First-principles data

With PET-MAD-S 1.6 (machine-learned potential), we obtain for AuCu2AsS4 (P-42m, no. 111) an E_form of -0.14 eV/atom.
Calculations on D022 niobium trialuminide (under biaxial strain of +2.25% in the (001) plane) with PBEsol yield a density of states within about 0.2 eV of the Fermi energy of 0.140 states/eV per atom, a ΔE vs. the undeformed cell of 15.62 meV per atom and an average in-plane stress (tensile positive) of 6.860 GPa.
Calculations on Cd4S2SeTe (Pm) with PBEsol yield a volume per atom of 27.8 Å^3/atom.
With Stillinger-Weber (force field), we obtain for HgZn5S4Se2 (Cm) a volume per atom of 21.7 Å^3/atom.
With PBE+D3(BJ), we obtain for PbSi4C7 (P-6, no. 174) (under uniaxial strain of +0.75% in the [1-100] direction) (remark: doubtful: the gap is so narrow that the bands may be inverted) a CBM effective mass of 0.05 m_0.
With PBE+D3(BJ), we obtain for HfPtSe4 (P2/m, no. 10) a volume per atom of 22.4 Å^3/atom.
With PET-MAD-S 1.6 (machine-learned potential), we obtain for C15 ZrZn2 (Fd-3m) a volume per atom of 16.4 Å^3/atom. As measured, ZrZn2 (Fd-3m) has a volume of 16.86 Å³/atom (diffraction).
Calculations on CdSSe4 (Pmn21, no. 31) (under uniaxial strain of -0.8% in the [100] direction) with r2SCAN+D3(BJ) yield a maximum distance from Se to its first-shell neighbors of 2.914 Å and a mean ε_trans of 0.234 %.
Calculations on LiH (Fm-3m) (-1.5% uniaxial strain along [110]) with LDA yield a volume per atom of 7.6 Å^3/atom. Measurements on unstrained LiH (Fm-3m) find a volume of 8.16 Å³/atom (diffraction).
Calculations on manganese selenide (P63/mmc, no. 194) with rSCAN (remark: not the ground state) yield a theoretical Eg of 0.00 eV. In experiments on MnSe (NaCl type, Fm-3m), the band gap is 2.5 eV.
With r2SCAN, we obtain for MgCuPI (P4/mmm, no. 123) a density of states within about 0.2 eV of the Fermi energy of 0.592 states/eV per atom.
Calculations on Pt3Zn3Sn2 (Pm, no. 6) (under uniaxial strain of -0.8% in the [010] direction) with SevenNet-0 (machine-learned potential) yield a ΔE vs. the undeformed cell of 0.156 meV per atom and a σ_uniaxial (tensile > 0) of -0.320 GPa.